Crystal & Symmetry & System & Theory & Remark & Result & observed \\
\hline
TaV3Ga2C2 & P3m1 & - & r²SCAN & - & density of states within about 0.2 eV of the Fermi energy 0.547 states/eV per atom & - \\
Sr$_{3}$MoO$_{6}$ & C2/m, #12 & - & r²SCAN & - & V/N 15 A^3/atom & - \\
strontium metavanadate (SrV$_{2}$O$_{6}$) & C2/m, #12 & - & r2SCAN+D3(BJ) & - & lowest optical-branch frequency at the BZ center (negative for an imaginary mode) 93.38 cm-1; mean clamped-ion dielectric constant 4.663; directionally averaged long-wavelength refractive index 2.159 & - \\
Ti4C2SbP & P-6m2 & - & HISS & - & density of states within about 0.2 eV of the Fermi energy 0.392 states/eV per atom & - \\
Pt$_{3}$Al & Pm$\bar{3}$m, #221 & +1.6% biaxial strain in the (110) plane & LDA & without LO-TO splitting & highest phonon wavenumber at q = 0 (without LO–TO splitting) 237 cm-1 & - \\
GaAl$_{2}$NP$_{2}$ & Imm2, #44 & at 3 GPa & r²SCAN & - & V/N 16 A^3/atom & - \\
In$_{2}$As$_{2}$STe$_{5}$ & R3m, #160 & on the lattice of Bi2As2STe5 & r²SCAN & - & calculated bandgap 0.4 eV & - \\
wurtzite manganese(II) oxide & - & - & SevenNet-0 (machine-learned potential) & not the ground state & V/N 14 A^3/atom & volume 13.26 Å³/atom (diffraction) \\
CaPbHf$_{2}$O$_{6}$ & Imm2, #44 & - & SevenNet-0 (machine-learned potential) & - & lowest optical-branch frequency at the BZ center (negative for an imaginary mode) -26.89 cm-1 & - \\
NaMoTl$_{2}$F$_{6}$ & Fm$\bar{3}$m, #225 & +1% biaxial strain in the (111) plane & PET-OMat-S (machine-learned potential) & - & strain energy 0.614 meV atom⁻¹; mean in-plane stress σ$_{∥}$ (positive = tensile) 0.562 GPa & - \\
Ra$_{2}$ZrSnO$_{6}$ & Fm$\bar{3}$m, #225 & +2% biaxial strain in the (001) plane & PET-MAD-S 1.6 (machine-learned potential) & - & V/N 16 A^3/atom & - \\
ZrTaC$_{2}$ & P4mm, #99 & - & PET-OMAD-S (machine-learned potential) & - & E$_{f}$ -0.8 eV per atom & - \\
RuAl7 & P4/mmm & - & r²SCAN & - & ρ$_{calc}$ 4.006 g/cm^3; mean nearest-neighbour distance 2.714 angstrom; lattice parameter along the a axis 3.895 angstrom; c-axis lattice parameter 7.921 angstrom; mean distance d$_{avg}$ of the 12 nearest atoms from the Ru site 2.718 angstrom & - \\
PbSn & R$\bar{3}$m, #166 & -3% uniaxial strain along [1-100], other dimensions held & PBEsol & - & calculated bandgap 0.0 eV & - \\
C$_{2}$HgN$_{2}$S$_{2}$ & C2/m, #12 & - & rVV10 & without LO-TO splitting & highest phonon wavenumber at q = 0 (without LO–TO splitting) 2064 cm-1 & highest zone-centre phonon 2112 cm⁻¹ (Raman spectroscopy) \\
Pb2Cd2S3Te & Cm & +1.6% uniaxial strain along [010], other dimensions held & r²SCAN & doubtful: this method may have relaxed the cell to another structure than the given one & lowest optical-branch frequency at the BZ center (negative for an imaginary mode) 20.38 cm-1 & - \\